First-principles data

ScMnIr [Imma]; PBEsol+DMFT; calculated band gap Eg: 0.00 eV
Co4Pd3Ni3 [P3m1], +1% uniaxial strain along [11-20]; HSE06; calculated band gap Eg: 0.00 eV
Ca2PbO4 [I4/mmm]; HSE06; calculated band gap Eg: 2.84 eV [expt.: Ca2PbO4 (orthorhombic, Pbam): band gap = 2.94 eV (powder)]
SnCd4S5 [R-3m, #166]; PBEsol; calculated band gap Eg: 0.00 eV